Formula & Symmetry & System & experiment & Functional & Remark & Result \\
\hline
YBr3 & Pmmn & - & - & HLE17 & - & electron effective mass 1.30 m_e \\
In$_2$Al$_2$PAs$_3$ & Cmm2 & - & - & DFT-PBEsol & - & calculated band gap E$_g$ 0.81 eV \\
Pb$_4$MnSe$_4$Te & I$\bar{4}$ & - & - & DFT-PBEsol & - & formation energy from the elements -0.38 eV/atom \\
La$_2$Pt$_2$CuAuZn$_4$ & P$\bar{4}$m2 & [110] axis strained uniaxially by +1.5% & - & DFT (r2SCAN) & - & a 4.177 angstrom; unit-cell edge length c 11.15 angstrom; density ρ 10.17 g/cm³; average nearest-neighbor distance ⟨d$_{NN}$⟩ 2.678 angstrom; min. Cu–1NN distance 2.543 angstrom; maximum first-shell bond length around copper 2.543 angstrom \\
SrLaZn2Si2 & P-3m1 & - & - & SG4 & - & calculated band gap E$_g$ 0.00 eV \\
Rb$_2$ZnPo$_2$ & Ibam & - & - & N12 & doubtful & hole effective mass (harmonic mean over directions) 0.578 m_e \\
Li$_4$RhO$_4$ & I4/m & - & - & BEEF-vdW & - & average volume per atom 10.7 Å3/atom \\
Co$_6$VSi$_4$ & P$\bar{6}$m2 & - & - & BEEF-vdW & - & net magnetic moment μ 0.23 μ_B/atom \\
Co$_5$Ni & Cmmm & [100] axis strained uniaxially by +1.6% & - & r²SCAN+rVV10 & - & net magnetic moment μ 1.66 μ_B/atom \\
Sc$_6$TeO$_{12}$ & R$\bar{3}$ & pressure: 12 GPa & - & DFT-PBEsol & - & onset of the high-absorption region (α ≥ 10/μm) 4.704 eV; 589 nm reflectivity 15.24 %; index of refraction at 589 nm 2.281; imaginary part of the refractive index at 589 nm 0.000; index of refraction at 193 nm 2.751 \\
Na$_4$CdAs$_2$ & R$\bar{3}$m & (0001)-plane biaxial strain: +1.2% & - & evGW0@r²SCAN & - & calculated band gap E$_g$ 1.38 eV \\
silicon carbide (SiC) & P3m1 & [1$\bar{1}$00] axis strained uniaxially by +1% & unstrained SiC (R3m): volume 10.33 Å³/atom (diffraction) & PET-OMAD-S (machine-learned potential) & - & average volume per atom 10.4 Å3/atom \\